Simulation summary

6R-calcium disilicide
functional: DFT-LDA
density of electronic states g(E) within roughly 0.4 eV on either side of the Fermi level: 0.200 states/eV per atom

ScSbTe(100) surface (I4/mmm), slab thickness = 10.3 Å
functional: HSE06 hybrid DFT
remark: doubtful
workfunction: 4.65 eV

scandium chromite (Pnma), neutral vacant chromium site, periodic cell with 40 atoms
functional: HSE06 hybrid DFT
remark: not the ground state; doubtful
calculated largest gap near E<sub>F</sub>: 1.265 eV

Sr<sub>3</sub>Lu<sub>4</sub>O<sub>9</sub> (strontium lutetium oxide) (R3)
functional: MACE-MPA-0 (machine-learned potential)
V/N: 15.5 Å3/atom

Y<sub>2</sub>NBi, thin (100)-oriented layer, around 11 Å in thickness, indices relative to the ordered structure's axes, outermost Y exchanged for Lu
functional: GGA-PBEsol
mean nearest-neighbour distance: 2.440 angstrom
separation of the outermost nuclei along the surface normal: 9.295 angstrom
nearest-neighbor distance between a substituted site and the rest of the film: 2.176 angstrom

Sr-Sn compound SrSn<sub>5</sub> (Immm), (010) face, slab thickness = 13.9 Å
functional: DFT-LDA
remark: doubtful
density of electronic states g(E) within roughly 0.2 eV on either side of the Fermi level: 0.630 states/eV per atom

NbSnPtS<sub>6</sub> (niobium tin platinum sulfide) (P3m1), neutral vacant sulfur site (site 2 of 6), vs. pure elements, 36 atoms/cell
functional: rev-vdW-DF2
remark: doubtful: it includes the strain energy of another functional's geometry
formation energy: 1.32 eV

InAlN2 (Pmm2), Cd substituting for In (site 1 of 2), 1 in 12
functional: HLE16
total spin moment m<sub>s</sub> of the cell: 0.998 μ_B
highest spin magnetic moment among all atomic sites: 0.295 μ_B

cubic Laves phase TiCo<sub>2</sub>, substitutional chromium impurity at the cobalt site, Cr doping level: 6.25%
functional: GGA-PBEsol
density of electronic states g(E) within roughly 0.4 eV on either side of the Fermi level: 1.355 states/eV per atom

U<sub>2</sub>AsN<sub>2</sub>(11-20) surface (P-3m1), slab thickness = 3.8 Å
functional: GGA-PBEsol
magnetization M: 0.60 μB/atom

In<sub>3</sub>Ga<sub>2</sub>PSb<sub>4</sub> (R3m), substitutional bismuth impurity at the antimony site (site 2 of 4), site fraction 1/16
functional: HSE06 hybrid DFT
remark: doubtful: it includes the strain energy of another functional's geometry
ΔE<sub>sub</sub>: 0.38 eV

cubic SrTiO3 (Pm-3m), Se substituting for Ti, 1 in 8
functional: HSE06 hybrid DFT
remark: doubtful: the cell's symmetry or starting geometry may have kept it from a lower structure
calculated largest gap near E<sub>F</sub>: 1.612 eV
calculated occupied-unoccupied gap: 1.612 eV
measured: undoped SrTiO3 (Pm-3m): band gap 3.2 eV (powder, photoelectrochemical photocurrent spectrum)

TiHf<sub>4</sub>NbC<sub>6</sub> (titanium hafnium niobium carbide) (P3m1), substitutional phosphorus impurity at the carbon site (site 1 of 6), site fraction 1/24
functional: MACE-MPA-0 (machine-learned potential)
ΔE<sub>sub</sub>: 1.06 eV

NiCuAl2 (R3m), (11-20) surface, 8.2 Å film
functional: SOGGA
workfunction: 4.27 eV

digallium pentatelluride (I4/m), substitutional mercury impurity at the gallium site, site fraction 1/16
functional: WC
remark: doubtful: it includes the strain energy of another functional's geometry
ΔE<sub>sub</sub>: 1.02 eV

MnNiF6 (R-3), (11-20) surface, 12.4 Å film
functional: GGA-PBEsol
highest spin magnetic moment among all atomic sites: 2.657 μ_B

InAl<sub>4</sub>P<sub>2</sub>As<sub>3</sub>(010) surface (Cm), slab thickness = 8.0 Å
functional: HISS
ionization energy: 6.23 eV

Au-In-Sn compound AuInSn (F-43m)
functional: r2SCAN meta-GGA
remark: doubtful
density of electronic states g(E) within roughly 0.4 eV on either side of the Fermi level: 0.298 states/eV per atom

InAl3AsSb3 (Cm), (010) surface, 4.3 Å film
functional: optPBE-vdW
calculated band gap: 1.53 eV

NaDySe<sub>2</sub> (sodium dysprosium selenide) (R-3m), (11-20) face, slab thickness = 4.1 Å
functional: GGA-PBEsol
E<sub>surf</sub>: 0.63 J m⁻²

Zr<sub>2</sub>ZnC (zirconium zinc carbide), thin (001)-oriented layer, film thickness ~9 Å, plane indexed on the ordered lattice
functional: GGA-PBEsol
density of electronic states g(E) within roughly 0.2 eV on either side of the Fermi level: 0.664 states/eV per atom

Rh-Pd compound RhPd, thin (0001)-oriented layer, thickness ≈ 9 Å, indexed as {0001} in the underlying hexagonal cell
functional: GGA-PBEsol
a: 2.702 angstrom
mean nearest-neighbour distance: 2.664 angstrom
separation of the outermost nuclei along the surface normal: 6.618 angstrom

Co-Pd-Ni compound CoPdNi<sub>2</sub> (P-6m2), (11-20) face, slab thickness = 3.8 Å
functional: r2SCAN meta-GGA
density of electronic states g(E) within roughly 0.2 eV on either side of the Fermi level: 0.917 states/eV per atom
electron spin polarization in an energy window around E<sub>F</sub>: -59.67 %
highest spin magnetic moment among all atomic sites: 2.143 μ_B

Ti-Ir-In compound Ti<sub>3</sub>Ir<sub>2</sub>In<sub>3</sub> (P-62m), (10-10) face, slab thickness = 6.3 Å
functional: r2SCAN meta-GGA
workfunction: 4.31 eV